According to PBE, Al2GaIn4P7 (R3m) has an electron band mass of 0.14 m_0.

According to PBEsol, Nb3Si4C5Ge2 (Cm) has a crystallographic density Dx of 5.750 g/cm3, a mean nearest-neighbour distance of 1.974 Å, a unit-cell parameter a of 12.38 Å, a b-axis length of 3.102 Å, a c lattice constant of 8.996 Å and a β angle of the conventional unit cell of 94.27 deg.

At the PET-OMAD-S (machine-learned potential) level, PdNi3Sn2Si2 (Pm) (-1.5% biaxial strain in the (001) plane, other dimensions held) shows a total energy per atom referenced to zero strain of 6.800 meV per atom and an average in-plane normal stress (+ tensile, − compressive) of -5.039 GPa.

At the PBEsol level, BiCsO3 (Pm-3m) (-1.6% axial strain in the [001] direction) (remark: doubtful) shows a density of states within about 0.2 eV of the Fermi energy of 0.595 states/eV per atom.

At the SCAN level, GeIr2Pt2Si3 (Pm) (in the unit cell of Pt2Ni2GeSi3) shows a density of states within about 0.2 eV of the Fermi energy of 0.146 states/eV per atom.

At the HSE06 level, AgCrO2 (C2/m) shows a maximum site-projected spin moment of 2.867 μ_B.

At the PBEsol+D3(BJ) level, Al4N3P (P-6m2) (remark: doubtful: it relaxed to a cell whose proportions differ from the given one's by over 8%) shows a formation energy per atom of -0.04 eV per atom.

According to PBEsol, Lu2MnS4 thiospinel (uniaxial ε_[110] = +1.5%, ε⊥ = 0) has a mean nearest-neighbour distance of 2.481 Å, a minimum distance from S to its nearest neighbors of 2.408 Å and a longest S bond length in the first coordination shell of 2.662 Å.

When ClCs (Fm-3m) is measured, the volume is 43.24 Å³/atom (diffraction). According to PET-MAD-S 1.6 (machine-learned potential), rock-salt ClCs (Fm-3m) has a cell volume per atom of 42.7 Å³ per atom.

At the PBEsol level, LaNaO6Zr2 (Imm2) (+2.4% (001) biaxial strain) shows a longest La bond length in the first coordination shell of 2.454 Å and a strain perpendicular to the (001) plane of -1.823 %.

At the PET-OMat-S (machine-learned potential) level, CuRuTaTi (P4mm) shows a Voigt–Reuss–Hill shear modulus of 70.59 GPa, a Hill-averaged Young's modulus of 188.3 GPa, an elastic stiffness constant C11 of 288.6 GPa, an elastic stiffness constant C12 of 135.3 GPa, an elastic stiffness constant C13 of 154.0 GPa and an elastic stiffness constant C33 of 238.2 GPa.

According to SevenNet-l3i5 (machine-learned potential), a sheet of WMoTe4 (-0.75% biaxial strain in its plane) has a total energy per atom referenced to zero strain of 1.053 meV per atom and an average in-plane stress (tensile positive) of -0.634 N/m.

At the PBE level, YGaSn (P-62m) shows a formation energy per atom of -0.53 eV per atom.

According to HSE06, a two-dimensional structure of Ge2InS5Sb has a calculated electronic band gap of 1.19 eV.

At the PET-OMAD-S (machine-learned potential) level, AlLaN4Sc2 (P2/m) shows a Voigt–Reuss–Hill shear modulus of 79.59 GPa, a Hill-averaged Young's modulus of 204.4 GPa, a Poisson's ratio (Hill) of 0.284, an aggregate compressional wave velocity VP of 7.132 km s⁻¹, a polycrystalline transverse sound velocity of 3.916 km s⁻¹ and a θD from the mean sound velocity of 560.4 K.

According to PBE+D3(BJ), SnSSe (P3m1) (on the lattice of GeSSe) has a mean nearest-neighbour distance of 2.568 Å and an average distance from the Sn site to its 6 nearest neighbors of 2.583 Å.

At the PBEsol level, AsGa4P4Sb (R3m) shows a cell volume per atom of 22.3 Å³ per atom.

According to PW91, BaO6PbTi2 (Pmm2) has a calculated lowest direct bandgap of 2.160 eV.

At the r²SCAN level, rhombohedral GeSe (R3m) (remark: doubtful: it includes the strain energy of another functional's geometry) shows an energy relative to the rock-salt phase of -27.89 meV per atom.

At the HSE06 level, MgO5Sn2 (Cmcm) (at 5 GPa) shows a calculated lowest direct bandgap of 3.872 eV.

According to r2SCAN+rVV10, Si3V (Pm-3n) has a total magnetic moment per atom of 0.34 μ_B/atom.

At the WC level, Cu3PS4 (P21) (remark: doubtful: it includes the strain energy of another functional's geometry) shows a relative energy E_rel (reference: Pmn21 ordering) of 121.5 meV per atom.

At the MACE-MPA-0 (machine-learned potential) level, AgAl2Cu (Pmm2) shows a compression modulus of 98 GPa.

Experimentally, ScAlO3 (perovskite, Pnma) has a density of 4.28 g/cm³. At the PBEsol level, ScAlO3 (I4/mcm) shows a unit-cell parameter a of 5.108 Å, a c lattice constant of 7.160 Å, a crystallographic density Dx of 4.265 g/cm3, a mean nearest-neighbour distance of 1.908 Å and a minimum distance from Al to any other atom of 1.790 Å.

At the PET-OMat-S (machine-learned potential) level, Cu2GaMnTe4 (I-4) shows a lowest Γ-point phonon frequency excluding acoustic modes (imaginary reported as negative) of 52.78 cm-1.

According to SevenNet-l3i5 (machine-learned potential), Mg8S7Se (P3m1) (+0.5% axial strain in the [1-100] direction) has a cell volume per atom of 23.6 Å³ per atom.

According to PBE, HfO8SiZr2 (Pmm2) has a calculated lowest direct bandgap of 1.644 eV.

As measured, NV (Fm-3m) has a volume of 8.79 Å³/atom (diffraction). At the PBEsol level, NV (Fm-3m) shows a cell volume per atom of 8.4 Å³ per atom.

When unstrained PtS2 (P-3m1) is measured, the band gap is 0.95 eV (layer-type structure). At the LDA level, 1T-PtS2 (P-3m1) (in the unit cell of PtSe2) shows a calculated electronic band gap of 0.17 eV.

According to PBE, CuInO2 (P3m1) (-1.5% (0001) biaxial strain) has a strain perpendicular to the (0001) plane of 1.692 %.

At the AM05 level, O5Ta2 (Cmmm) (+1% (001) biaxial strain) shows an orientationally averaged effective hole mass (harmonic average) of 2.216 m_0, a total energy per atom referenced to zero strain of 4.405 meV per atom and an average in-plane normal stress (+ tensile, − compressive) of 5.564 GPa.

According to r²SCAN, In8SSe6W (P3m1) (+2.25% [1-100]/[11-20] shear strain) has a density of states within about 0.4 eV of the Fermi energy of 0.230 states/eV per atom.